{"compound": "B1 TaC", "method": "DFT (PBEsol)", "lattice constant a [Å]": 4.440, "density [g/cm3]": 14.64, "mean nearest-neighbor separation [Å]": 2.220, "measured": "a = 4.455 Å, density 14.65 g/cm³ (NaCl type, X-ray)"}
{"compound": "monoclinic CuCo2BiO4", "space_group": "C2/m", "method": "DFT (r2SCAN)", "enthalpy of formation [eV atom⁻¹]": -1.0}
{"compound": "tetragonal Au3Cl2Br", "space_group": "I4/mmm", "method": "DFT (PBEsol)", "theoretical band-gap energy [eV]": 0.0}
{"compound": "rhombohedral ScGaO3", "space_group": "R3c", "system": "-3% strain applied along the [0001] axis", "method": "DFT (PBE)", "electron band mass [mₑ]": 0.53}
{"compound": "rhombohedral TiCrC2", "space_group": "R-3m", "method": "DFT (PBEsol)", "lattice constant a [Å]": 2.929, "c lattice constant [Å]": 14.42, "density [g/cm3]": 5.758, "mean nearest-neighbor separation [Å]": 2.057, "minimum first-shell distance around C [Å]": 2.038, "maximum first-shell C–neighbour separation r_max [Å]": 2.113}
{"compound": "monoclinic InBAsSb", "space_group": "Pm", "method": "DFT (r2SCAN)", "mean density of states in a window of roughly ±0.2 eV centred on EF [states/eV per atom]": 0.087}
{"compound": "orthorhombic InGaAlP3", "space_group": "Imm2", "system": "(001)-plane biaxial strain: +3%, cell clamped out of plane", "method": "DFT (PBE)", "theoretical direct gap Eg,dir [eV]": 0.996}
{"compound": "trigonal Sn7Ge3Si2", "space_group": "P3m1", "system": "-2.4% strain applied along the [1-100] axis", "method": "PET-MAD-S 1.6+D3(BJ) (machine-learned potential)", "atomic volume [A^3/atom]": 29}